{"compound": "Mo6PtNi", "space_group": "P4/mmm", "system": "on the lattice of Fe6PtNi", "method": "DFT (LDA)", "density of states within about 0.2 eV of the Fermi level [states/eV per atom]": 0.959}
{"compound": "GdScO3", "space_group": "P3m1", "method": "rSCAN", "magnetic moment [μB per atom]": 1.40}
{"compound": "ordered GaSb₀.₇₅As₀.₂₅", "space_group": "Amm2, orthorhombic", "system": "P = 1.5 GPa", "experiment": "GaSb0.75As0.25 (alloy, F-43m) at ambient pressure: band gap = 0.68 eV (polycrystal, 300 K, optical)", "method": "HSEsol", "calculated band gap [eV]": 0.18}
{"compound": "NiCoRb₂F₆", "space_group": "P4/mmm, tetragonal", "method": "PBE+U", "formation energy [eV per atom]": -2.64}
{"compound": "lunar caustic", "space_group": "R-3c, rhombohedral", "method": "DFT-PBE", "calculated band gap [eV]": 1.68}
{"compound": "ordered Ga₀.₆Al₀.₄P", "space_group": "R3m, rhombohedral", "method": "r2SCAN+D4", "electron effective mass [electron masses]": 0.36}
{"compound": "B₃Al₂Sb₅", "space_group": "C2, monoclinic", "method": "DFT-PBE", "lowest optical phonon at the zone centre (negative if imaginary) [cm⁻¹]": 92.73, "mean electronic relative permittivity": 13.77, "long-wavelength refractive index (mean over directions)": 3.710}
{"compound": "wurtzite ZnTe", "space_group": "P63mc", "experiment": "ZnTe (P63mc): band gap = 2.3 eV (nanostructure, micro-photoluminescence of single nanowires at room temperature)", "method": "GW (G₀W₀@PBEsol)", "calculated smallest direct gap [eV]": 2.252}
{"compound": "AlB₃N₂As₂", "space_group": "Pmm2, orthorhombic", "system": "P = 4 GPa", "method": "PBEsol+SOC", "remark": "doubtful", "hole mass (harmonic mean over directions) [m_e]": 0.349}
{"compound": "In2SeS", "space_group": "R3m", "method": "DFT (LDA)", "bulk modulus [GPa]": 32}
{"compound": "lutetium disilicate", "space_group": "C2/m, monoclinic", "system": "-1% (010) biaxial strain", "method": "DFT-PBEsol", "hole mass (harmonic mean over directions) [m_e]": 2.774, "energy relative to the unstrained cell [meV/atom]": 2.219, "mean in-plane stress, positive in tension [GPa]": -2.593}
{"compound": "ordered Sn₀.₂₅Si₀.₇₅O₂", "space_group": "C2/m, monoclinic", "method": "DFT-PBE", "volume [Å³ per atom]": 9.1}
{"compound": "Sc₂BN₃", "space_group": "I4/mmm, tetragonal", "method": "PET-MAD-S 1.6 (machine-learned potential)", "volume [Å³ per atom]": 10.8}
{"compound": "WSSe", "system": "two-dimensional crystal, isotropic in-plane strain of -1.6%", "method": "DFT-PBEsol", "calculated smallest direct gap [eV]": 2.073}
{"compound": "Sc₃NTe₃", "space_group": "P-62m, hexagonal", "method": "DFT (LDA)", "remark": "doubtful: it includes the strain energy of another functional's geometry", "formation energy [eV per atom]": -1.30}
{"compound": "TiHf₂S₆", "space_group": "C2/m, monoclinic", "system": "+2% (001) biaxial strain", "method": "r2SCAN+D3(BJ)", "volume [Å³ per atom]": 21.8}
{"compound": "ordered Cd₀.₅Hg₀.₅S₀.₅Se₀.₅", "space_group": "R3m, rhombohedral", "system": "uniaxially strained by -1.5% along [0001]", "method": "DFT-PBE", "remark": "doubtful: so small a gap may close between the k-points", "calculated band gap [eV]": 0.02}
{"compound": "marcasite FeS2", "space_group": "Pnnm", "system": "-2% biaxial strain in the (001) plane", "experiment": "unstrained FeS2 (Pnnm): volume = 13.61 Å³/atom (diffraction)", "method": "DFT-PBE", "volume [Å³ per atom]": 13.2}
{"compound": "Ti₄TaHf₃Si₈", "space_group": "Pm, monoclinic", "method": "DFT-PBEsol", "mean distance from the Ta site to its 7 nearest neighbours [Å]": 2.668}
{"compound": "tellurium", "space_group": "Pm-3m, cubic", "experiment": "Te (hexagonal (trigonal symmetry), P3121): density = 6.24 g/cm³ (298 K)", "method": "DFT-PBEsol", "lattice constant a [Å]": 3.151, "density [g/cm³]": 6.770, "mean distance to the nearest neighbour [Å]": 3.151, "shortest distance from Te to its first shell of neighbours [Å]": 3.151, "longest distance from Te to its first shell of neighbours [Å]": 3.151}
{"compound": "ordered Cs₀.₅Rb₀.₅W₂N₆", "space_group": "F-43m, cubic", "method": "PET-OMAD-S (machine-learned potential)", "volume [Å³ per atom]": 16.2}
{"compound": "Sn3S4Se2", "system": "sheet", "method": "GLLB-SC", "hole mass (harmonic mean over directions) [m_e]": 0.440}
{"compound": "AlB₅N₃P₃", "space_group": "Cm, monoclinic", "system": "-2.4% (001) biaxial strain", "method": "PBE+D3(BJ)", "lattice constant a [Å]": 12.50, "lattice constant b [Å]": 2.858, "lattice constant c [Å]": 9.055, "density [g/cm³]": 2.616, "mean distance to the nearest neighbour [Å]": 1.603, "shortest distance from B to its first shell of neighbours [Å]": 1.397}
{"compound": "FeCoB", "space_group": "Cm", "system": "+1.6% uniaxial strain along [010], other dimensions held", "method": "DFT-PBEsol", "remark": "doubtful", "energy relative to the unstrained cell [meV/atom]": 2.651}
{"compound": "Hf2GeSiO8", "space_group": "Imm2", "method": "DFT-PBE", "volume [Å³ per atom]": 10.8}
{"compound": "HgZnCl4", "system": "sheet", "method": "PBE+D3(BJ)", "calculated smallest direct gap [eV]": 2.521}
{"compound": "NiPtFeMn", "space_group": "Pmmm, orthorhombic", "system": "-0.8% (001) biaxial strain", "method": "MACE-MPA-0 (machine-learned potential)", "energy relative to the unstrained cell [meV/atom]": 0.904, "mean in-plane stress, positive in tension [GPa]": -1.392}
{"compound": "ZrTiO4", "space_group": "Cm", "system": "+1.6% uniaxial strain along [010], other dimensions held", "method": "DFT-PBEsol", "energy relative to the unstrained cell [meV/atom]": 2.281, "uniaxial stress, positive in tension [GPa]": 3.829}
{"compound": "PtMgO₂", "space_group": "R-3m, rhombohedral", "method": "DFT-PBE", "lattice constant a [Å]": 2.964, "lattice constant c [Å]": 18.37, "density [g/cm³]": 8.956, "mean distance to the nearest neighbour [Å]": 1.966, "shortest distance from Pt to its first shell of neighbours [Å]": 1.939, "longest distance from Pt to its first shell of neighbours [Å]": 1.939}
{"compound": "GaSe", "system": "sheet, on the lattice of GaS", "method": "DFT-r2SCAN", "electron affinity [eV]": 3.45}
{"compound": "VNbTi₂N₄", "space_group": "C2/m, monoclinic", "system": "+1.2% (001) biaxial strain", "method": "DFT-PBEsol", "longest distance from Ti to its first shell of neighbours [Å]": 2.158, "strain normal to the (001) plane [%]": -0.760}
{"compound": "Cr₄CN₃", "space_group": "Pm-3m, cubic", "method": "MACE-MPA-0 (machine-learned potential)", "remark": "not the ground state; without LO-TO splitting", "highest zone-center phonon [cm⁻¹]": 351}